Computed values

KLiTa₂O₆ (#160); SevenNet-0 (machine-learned potential); formation energy from the elements -2.32 eV/atom
Si2CO6 (C2), at 8 GPa; SevenNet-l3i5 (machine-learned potential); volume per atom 9.8 Å³/atom
MgAuGa (P-62m); DFT (r2SCAN); volume per atom 17.6 Å³/atom; vs expt.: volume 17.62 Å³/atom (296 K, diffraction)
Ca2AuAg (Fm-3m); PET-OMAD-S (machine-learned potential); lowest zone-center optical phonon frequency (negative if imaginary) 58.14 cm-1
hexagonal cadmium sulphide, +1.6% equibiaxial strain in (0001); GW (G0W0@PBE); calculated lowest direct bandgap 1.822 eV; vs expt.: unstrained CdS (P63mc): band gap 2.42 eV
NbWMo₂Se₈ (#156), P = 2 GPa; DFT (LDA); N(E) within ~0.4 eV of E_F 0.212 states/eV per atom
α′-CoFe, uniaxial strain ε = +1% along [111]; DFT (r2SCAN); N(E) within ~0.2 eV of E_F 0.374 states/eV per atom; mean carrier speed at the Fermi energy 6.192 10⁵ m/s; spin polarisation in the vicinity of the Fermi level -32.40 %; highest spin moment of any atom 2.998 μB; vs expt.: unstrained CoFe (Pm-3m): ordered moment 2.9 μB (for Fe, ordered alloy, neutron diffraction and magnetometer)
NbWN₂Cl₂ (#8), +1.2% equibiaxial strain in (100); vdW-DF-C09; N(E) within ~0.2 eV of E_F 0.291 states/eV per atom; strain energy 5.019 meV atom⁻¹; half-trace of the in-plane stress tensor (compression negative) 4.444 GPa
Fe₂CoPd (#123), uniaxial strain ε = +0.8% along [100]; DFT (PBE); volume per atom 12.7 Å³/atom
LiCaP (P-62m); GW (G0W0@PBE); calculated bandgap energy 2.52 eV
YSc₂N₃ (#164), -0.8% equibiaxial strain in (0001); DFT (PBE); strain energy 2.262 meV atom⁻¹; half-trace of the in-plane stress tensor (compression negative) -3.463 GPa
SrIn₂As₂ (#194), uniaxial strain ε = -1.2% along [11-20]; MACE-MPA-0 (machine-learned potential); strain energy 0.863 meV atom⁻¹; uniaxial tensile stress (negative in compression) -0.788 GPa